We ran AM05 on Sn2GeSiO8 (Cmm2, #35) and found that its average volume per atom is 11 Å3/atom. When SnHfGe2O8 (I-4m2, #119) is calculated with DFT-r2SCAN, the average electron effective mass is 0.30 mₑ. When Al2Cu3Pt3 (R-3m, #166) is calculated with EAM (force field) (remark: doubtful: it relaxed to a cell whose proportions differ from the given one's by over 8%), the elastic stiffness coefficient c11 is 150.2 GPa, the elastic stiffness coefficient c12 is 108.6 GPa, the elastic stiffness coefficient c13 is 72.66 GPa, the elastic stiffness coefficient c33 is 180.9 GPa and the elastic stiffness coefficient c44 is 1.24 GPa. When ReMo3S6Se2 (Cm, #8) (+4.5% shear strain between [100] and [010]) is calculated with rVV10, the N(E) within ~0.4 eV of EF is 0.292 states/eV per atom, the elastic strain energy is 1.989 meV/atom and the tangential stress is 0.699 GPa. We ran PET-OMAD-S (machine-learned potential) on TaSiGe2 (P-4m2, #115) and found that its average volume per atom is 23 Å3/atom. When TaFeCa2O6 (P4/mmm, #123) is calculated with DFT-PBE, the theoretical density is 5.576 g/cm^3, the average nearest-neighbor distance is 2.083 Å, the unit cell dimension a is 3.917 Å, the unit cell dimension c is 8.016 Å and the ⟨dNN⟩ (Ta site, 6-fold coordination) is 1.964 Å. We ran rev-vdW-DF2 on Si3C2Ge (P3m1, #156) (at 6 GPa) and found that its ΔV/V is -5.946 %. When 4H-Cu (P63/mmc) (+1% uniaxial strain along [11-20]) is calculated with PET-OMat-S (machine-learned potential), the lowest Γ-point phonon frequency excluding acoustic modes (imaginary reported as negative) is 73.73 cm-1. When a sheet of BiSbSe2Te is calculated with SCAN, the calculated electronic band gap is 1.0 eV. When TiZrBa2O6 (P4/mmm, #123) (-2% uniaxial strain along [001]) is calculated with DFT-PBEsol, the average volume per atom is 13 Å3/atom. When scandium monoarsenide (Fm-3m, #225) (on the lattice of YAs) is calculated with DFT-PBE, the N(E) within ~0.2 eV of EF is 0.135 states/eV per atom, the modulus of rigidity (Hill average) is 33.48 GPa, the Young's modulus (Voigt–Reuss–Hill average) is 77.60 GPa, the elastic stiffness coefficient c11 is 74.13 GPa, the elastic stiffness coefficient c12 is 19.83 GPa and the elastic stiffness coefficient c44 is 38.51 GPa. We ran DFT-PBE on InScYN3 (P3m1, #156) (-1.5% biaxial strain in the (0001) plane) and found that its average volume per atom is 13 Å3/atom. When TiHfMg4O8 (P222_1, #17) (+0.8% biaxial strain in the (001) plane) is calculated with DFT-r2SCAN, the distance from Hf to its farthest first-shell neighbor is 2.127 Å and the ε⊥ (normal to the (001) plane) is -0.873 %. When AlGa3N4 (P3m1, #156) (-0.8% uniaxial strain along [0001]) is calculated with DFT-PBEsol, the unit cell dimension a is 3.169 Å, the unit cell dimension c is 10.20 Å, the theoretical density is 5.471 g/cm^3, the average nearest-neighbor distance is 1.922 Å, the shortest Ga–neighbor distance in the first coordination shell is 1.935 Å and the distance from Ga to its farthest first-shell neighbor is 1.952 Å. When AlGaP2 (R3m, #160) is calculated with DFT-PBEsol, the E_form is -0.5 eV atom⁻¹. We ran PW91 on BiRbO3 (Pm-3m, #221) (remark: without LO-TO splitting) and found that its highest Γ-point phonon frequency is 461 cm-1. When In2SSe2 (P-6m2, #187) is calculated with MACE-MPA-0 (machine-learned potential), the lowest Γ-point phonon frequency excluding acoustic modes (imaginary reported as negative) is -121.7 cm-1. We ran DFT-PBEsol on LaIr3Ge2 (P6/mmm) (+3% uniaxial strain along [1-100]) and found that its lowest Γ-point phonon frequency excluding acoustic modes (imaginary reported as negative) is 46.29 cm-1. We ran DFT-PBEsol on Mg2C (Fm-3m) and found that its modulus of rigidity (Hill average) is 83.05 GPa, its Young's modulus (Voigt–Reuss–Hill average) is 192.9 GPa, its elastic stiffness coefficient c11 is 284.6 GPa, its elastic stiffness coefficient c12 is 0.18 GPa and its elastic stiffness coefficient c44 is 57.02 GPa. When half-Heusler CoZrAs is calculated with SevenNet-0 (machine-learned potential), the E_form is -0.8 eV atom⁻¹. When L12 LaPb3 (Pm-3m) (+2% biaxial strain in the (001) plane, other dimensions held) is calculated with DFT-PBEsol (remark: doubtful), the ⟨vF⟩ is 5.078 10⁵ m/s. We ran PBE+D3(BJ) on cinnabar-type cadmium(II) telluride (P3_121, #152) (+0.75% biaxial strain in the (0001) plane) and found that its elastic strain energy is 0.396 meV/atom and its avg. in-plane stress (+ = tension) is 0.294 GPa. When TiZrHf2O8 (P2, #3) (+1.6% uniaxial strain along [001]) is calculated with DFT-PBE, the unit cell dimension a is 5.591 Å, the unit cell dimension b is 5.575 Å, the unit cell dimension c is 6.017 Å, the theoretical density is 6.305 g/cm^3, the average nearest-neighbor distance is 2.017 Å and the shortest O–neighbor distance in the first coordination shell is 1.969 Å. When Al3GaO6 (R3, #146) is calculated with LAK, the calculated electronic band gap is 5.6 eV. When Al3GaO6 (alloy, R-3c) is measured, the band gap is 7.88 eV (film, XPS energy-loss onset).